Computed values

Task: estimate the PBE0 result for O<sub>4</sub>RbRe in #216.
Answer: calculated minimum vertical gap between the valence and conduction bands 6.86 eV and calculated density 3.77 g/cm^3
When O4RbRe (H0_4, I41/a) is measured, the density is 4.99 g/cm³.

Q: What does r2SCANh give for MoO<sub>6</sub>TiZn in #143?
A: The calculated minimum vertical gap between the valence and conduction bands is 3.92 eV, the calculated energy gap including spin-orbit interaction is 3.83 eV, the calculated density is 5.17 g/cm^3 and the ΔE vs. competing phases is 84 meV atom⁻¹.

Q: What does HSE06 give for Ge<sub>2</sub>SiTe<sub>3</sub> in #156?
A: The calculated minimum vertical gap between the valence and conduction bands is 0.78 eV.

Task: estimate the HSE06+D3 result for S<sub>19</sub>Se<sub>4</sub>Sn<sub>9</sub>W<sub>4</sub> in #143.
Answer: calculated minimum vertical gap between the valence and conduction bands 1.13 eV, calculated density 5.78 g/cm^3 and ΔE vs. competing phases 91 meV atom⁻¹

Q: What does HSE06 give for AsCd<sub>2</sub>P<sub>3</sub>Sn<sub>2</sub> in #5?
A: The calculated minimum vertical gap between the valence and conduction bands is 0.97 eV.

Task: estimate the HSE06 result for WB2S4 in R-3m.
Answer: calculated minimum vertical gap between the valence and conduction bands 2.64 eV

Q: What does HSE06 give for Ca<sub>3</sub>Ga<sub>2</sub>O<sub>12</sub>Si<sub>3</sub> garnet?
A: The calculated minimum vertical gap between the valence and conduction bands is 6.44 eV.

Q: What does r2SCAN give for MgGeAs2 in Pna21?
A: The calculated minimum vertical gap between the valence and conduction bands is 1.30 eV.

Q: What does HSE06+D3 give for Al<sub>2</sub>P<sub>4</sub>SnZn in #82?
A: The calculated minimum vertical gap between the valence and conduction bands is 2.12 eV, the calculated energy gap including spin-orbit interaction is 2.06 eV, the calculated density is 3.61 g/cm^3 and the ΔE vs. competing phases is 0 meV atom⁻¹.

Task: estimate the r2SCAN result for ZnIn2As2Br2 in Pmn21.
Answer: calculated minimum vertical gap between the valence and conduction bands 0.91 eV

Task: estimate the r2SCAN+U result for Ba<sub>2</sub>CuMoO<sub>6</sub> in #139.
Answer: calculated minimum vertical gap between the valence and conduction bands 2.10 eV

Task: estimate the HSE06 result for PbGeTe2 in Pm.
Answer: calculated minimum vertical gap between the valence and conduction bands 1.23 eV

Q: What does HSE06 give for AgInP<sub>4</sub>S<sub>6</sub> in #143?
A: The calculated minimum vertical gap between the valence and conduction bands is 2.58 eV.

Q: What does HSE06 give for CdCu<sub>2</sub>GeS<sub>3</sub>Te in #8?
A: The calculated minimum vertical gap between the valence and conduction bands is 1.20 eV and the calculated energy gap including spin-orbit interaction is 1.16 eV.

Q: What does HSE06 give for Zn2Mo5Te12 in Fmm2?
A: The calculated minimum vertical gap between the valence and conduction bands is 1.12 eV.

Task: estimate the HSE06 result for BaC2O5 in Pc.
Answer: calculated minimum vertical gap between the valence and conduction bands 7.19 eV, calculated energy gap including spin-orbit interaction 7.16 eV, calculated density 3.45 g/cm^3 and ΔE vs. competing phases 26 meV atom⁻¹

Task: estimate the HSE06 result for O<sub>2</sub>SY<sub>2</sub> in #71.
Answer: calculated minimum vertical gap between the valence and conduction bands 4.48 eV

Q: What does HSEsol give for Ga3Al2As5 in C2?
A: The calculated minimum vertical gap between the valence and conduction bands is 2.02 eV, the calculated energy gap including spin-orbit interaction is 1.84 eV, the calculated density is 4.73 g/cm^3 and the ΔE vs. competing phases is 4 meV atom⁻¹.
When Al0.40Ga0.60As (alloy, F-43m) is measured, the band gap is 1.92 eV (film, 296 K, band-edge photoluminescence peak energy, composition by AES).

Q: What does HSE06 give for bixbyite Ga<sub>2</sub>O<sub>3</sub>?
A: The calculated minimum vertical gap between the valence and conduction bands is 4.44 eV.
In experiments on Ga2O3 (β, C2/m), the smallest direct gap is 4.9 eV (ARPES).

Q: What does HSE06 give for orthorhombic MgN<sub>2</sub>Sn?
A: The calculated minimum vertical gap between the valence and conduction bands is 2.30 eV.
As measured, MgN2Sn (alloy, Fm-3m) has a band gap of 2.3 eV.

Task: estimate the HSE06 result for BeP<sub>2</sub> in #92.
Answer: calculated minimum vertical gap between the valence and conduction bands 2.18 eV, calculated density 2.41 g/cm^3 and ΔE vs. competing phases 18 meV atom⁻¹
Experiment gives BeP2 (phase not stated) a density of 2.49 g/cm³.

Q: What does HSE06 give for Na3NbO4 in C2/m?
A: The calculated minimum vertical gap between the valence and conduction bands is 5.67 eV.

Task: estimate the r2SCANh result for O<sub>6</sub>PoTi<sub>2</sub> in #15.
Answer: calculated minimum vertical gap between the valence and conduction bands 3.95 eV, calculated energy gap including spin-orbit interaction 3.36 eV, calculated density 6.46 g/cm^3 and ΔE vs. competing phases 33 meV atom⁻¹

Task: estimate the HSE06 result for Cs4Fe3AuAl3H18 in R3.
Answer: calculated minimum vertical gap between the valence and conduction bands 2.52 eV and calculated energy gap including spin-orbit interaction 2.28 eV